Compound	Space group	Case	lab value	Functional	Remark	Result
theta-Al2O3	-	-	band gap = 7.4 eV (θ)	HSE06@PBE	-	theoretical widest gap near the Fermi level 6.290 eV; theoretical gap between filled and empty levels 6.290 eV
tetragonal Ni2B	No. 140	-	volume = 8.82 Å³/atom (diffraction)	PET-OMat-S (machine-learned potential)	-	volume 8.7 Å³ per atom
SnSSe	P3m1	sheet, 1 layer	-	PBE+D3(BJ)	doubtful	ionization energy 6.31 eV
epsilon-Fe	-	(0001) slab, 9.5 Å thick	Fe (Im-3m): work function = 4.7 eV (approximate value, photoelectric)	DFT-LDA	doubtful	work function 5.53 eV
orthorhombic Li3PSe2S2	No. 42	-	-	PBE+D3(BJ)	doubtful: it includes the strain energy of another functional's geometry	energy of mixing from Li3PS4 and Li3PSe4 in the I-42m structure 4.704 meV/atom
trigonal ScCuS2	No. 156	(11-20) slab, 7.4 Å thick	-	DFT (PBEsol)	-	mean distance to the nearest neighbour 2.282 Å; distance between the film's outermost nuclei 5.910 Å; shortest distance between two atoms 2.202 Å
wurtzite AlAs	-	-	AlAs (F-43m): volume = 22.67 Å³/atom (diffraction)	DFT (PBE)	-	volume 23.6 Å³ per atom
VSnO4	I41md	-	-	r2SCAN meta-GGA	-	hole mass (harmonic mean over directions) 3.096 m_e; largest spin moment on one atom 1.030 μB
MgCdTe2	R3m	-	-	DFT (PBE)	-	theoretical band gap 1.23 eV
orthorhombic Ba2CuO3	No. 71	(001) slab, 12.9 Å thick	-	r2SCAN meta-GGA	doubtful	density of states within about 0.2 eV of the Fermi level 0.113 states/eV per atom
orthorhombic AgCu5Sn2	No. 38	Au_Cu (site 1 of 3), 20% Au substitution	-	LAK	-	density of states within about 0.4 eV of the Fermi level 0.250 states/eV per atom
rhombohedral Sc2InGaO6	No. 146	Pb_Ga, substitution level 1/4	-	r2SCAN meta-GGA	-	net spin moment of the cell 0.999 μB; largest spin moment on one atom 0.243 μB
cubic Be4CuZn	No. 216	Pt_Cu, 12.5% Pt substitution	-	DFT (PBE)	-	lattice constant a 6.110 Å; mean distance from the doped site to its 16 nearest neighbours 2.572 Å; change in volume per atom 0.667 %
RuNiGaAl	P4mm	(110) surface, 4.2 Å film	-	PET-OMat-S (machine-learned potential)	-	surface energy 1.69 J/m²
SnSi3Ge4	P3m1	neutral Si-on-Ge antisite (site 5 of 8), 48-atom cell, from the pure elements	-	DFT (PBE)	-	formation energy 0.01 eV
rhombohedral B4N3P	No. 166	isolated sheet, 1L	-	r2SCAN meta-GGA	doubtful	electron affinity 2.39 eV